Task: estimate the r2SCAN+rVV10+SOC result for AuLa$_{5}$ (P4/mmm).
Answer: V/N 32 Å³/atom

Q: What does DFT (PBEsol) give for Pb$_{2}$SiGeC$_{2}$ (P3m1)?
A: The bulk modulus is 61 GPa.

Task: estimate the HSE06 hybrid DFT result for Pt$_{2}$NbTa (C2/m) ((001) plane strained biaxially by +2.4%).
Answer: V/N 17 Å³/atom

Q: What does r2SCAN meta-GGA give for GeSi$_{2}$ (P3m1)?
A: The lowest ω$_{opt}$(Γ) (< 0 if imaginary) is 54.94 cm⁻¹.

Q: What does HISS+SOC give for CuGeTe (Pmn2$_{1}$) (with the lattice vectors of PdGeTe)?
A: The calculated electronic band gap is 0.0 eV.

Q: What does PBEsol+D3(BJ) give for K2GaH5 (P4/mmm)?
A: The Debye temperature from elastic constants is 383.6 K.

Task: estimate the rVV10 result for GeSb$_{2}$Te$_{4}$ (R3m) (under uniaxial strain of +1% in the [11-20] direction) (remark: without LO-TO splitting).
Answer: highest phonon wavenumber at q = 0 (without LO–TO splitting) 170 cm⁻¹
In the lab, GeSb2Te4 (alloy, R-3m) shows a highest zone-centre phonon of 172.5 cm⁻¹ (film, Raman scattering at 633 nm).

Q: What does DFT (PBEsol) give for rock-salt InP (Fm-3m)?
A: The 300 K electron mean free path is 4.065 nm.

Q: What does SG4 give for MgSrBa$_{2}$ (Cmmm)?
A: The density of electronic states g(E) within roughly 0.4 eV on either side of the Fermi level is 1.285 states/eV per atom.

Task: estimate the HSE06 hybrid DFT result for TaZr$_{5}$ (P-62m) (with the lattice vectors of Ti$_{5}$Ta).
Answer: calculated electronic band gap 0.0 eV

Q: What does r2SCAN meta-GGA give for BaSe2 (I4/mcm) (on the lattice of CaSe2)?
A: The average nearest-neighbour interatomic distance is 2.573 Å and the average distance from the Ba site to its 8 nearest neighbors is 3.095 Å.

Q: What does DFT (PBEsol) give for Al$_{3}$AsSb$_{2}$ (P3m1) (external pressure of 0.5 GPa)?
A: The calculated E$_{g}$^dir is 0.440 eV.

Task: estimate the MACE-MPA-0 (machine-learned potential) result for NaK$_{2}$Sb (F-43m).
Answer: lowest ω$_{opt}$(Γ) (< 0 if imaginary) 83.70 cm⁻¹

Q: What does r2SCAN meta-GGA give for SrBa$_{3}$Ge$_{2}$S$_{8}$ (Pm)?
A: The mass per unit volume is 3.890 g/cc, the average nearest-neighbour interatomic distance is 2.473 Å, the lattice parameter along the a axis is 6.812 Å, the b-axis lattice constant is 6.822 Å, the lattice parameter c is 8.738 Å and the ∠(a, c) of the conventional cell is 108.7 deg.

Q: What does HSE06 hybrid DFT give for ZnMg$_{2}$C$_{3}$N$_{6}$ (C2/m)?
A: The calculated electronic band gap is 4.3 eV.

Task: estimate the r2SCAN+rVV10 result for Cd$_{3}$SnSe$_{2}$Te$_{2}$ (R3m) (with the lattice vectors of SnGe$_{3}$Se$_{2}$Te$_{2}$).
Answer: average nearest-neighbour interatomic distance 2.935 Å and average Cd-site bond length (first coordination sphere) 2.938 Å

Task: estimate the r2SCAN meta-GGA result for L12 Pt$_{3}$Ti (Pm-3m) (remark: without LO-TO splitting).
Answer: highest phonon wavenumber at q = 0 (without LO–TO splitting) 171 cm⁻¹

Task: estimate the DFT (PBEsol) result for Ba3Se (R-3m).
Answer: calculated electronic band gap 0.0 eV

Task: estimate the r2SCAN meta-GGA result for MoW$_{2}$Ta (Immm).
Answer: V/N 16 Å³/atom

Task: estimate the optB88-vdW result for SnAlNb$_{4}$C$_{2}$ (P-6m2).
Answer: density of electronic states g(E) within roughly 0.2 eV on either side of the Fermi level 0.451 states/eV per atom

Task: estimate the DFT (PBEsol) result for VZr$_{2}$HfN$_{4}$ (P-6m2).
Answer: bulk modulus 275 GPa

Q: What does HSE06+BSE give for scheelite-type HfGeO$_{4}$ ((001) plane strained biaxially by +2.4%)?
A: The binding energy E$_{bind}$ of the lowest momentum-direct exciton is 0.411 eV and the index of refraction at 589 nm (excitons included) is 2.131.

Q: What does HSE06 hybrid DFT give for CsClF6 (R-3m) (-2% uniaxial strain along [11-20])?
A: The calculated electronic band gap is 4.6 eV.

Task: estimate the mBEEF result for ScIn3Se6 (R3m).
Answer: hole effective mass (harmonic mean over directions) 0.657 mₑ